Pd6 Sn1 Ta1 (P4/mmm) was studied in r2SCAN, where its average volume per atom equals 16 Å^3/atom. Within r2SCAN+D3(BJ), Ba2 Bi1 Nb1 O6 (C2/m) (+1.6% uniaxial strain along [001]) is found to have an average volume per atom of 16 Å^3/atom. AuSn2 (Pnnm) (+1.5% biaxial strain in the (010) plane) was studied in rev-vdW-DF2, where its average volume per atom equals 26 Å^3/atom. Measurements on unstrained AuSn2 (Pbca) find a volume of 23.72 Å³/atom (diffraction). Ag2 Bi1 Br4 Cl2 Na1 (P1) was studied in r2SCAN, where its average volume per atom equals 29 Å^3/atom.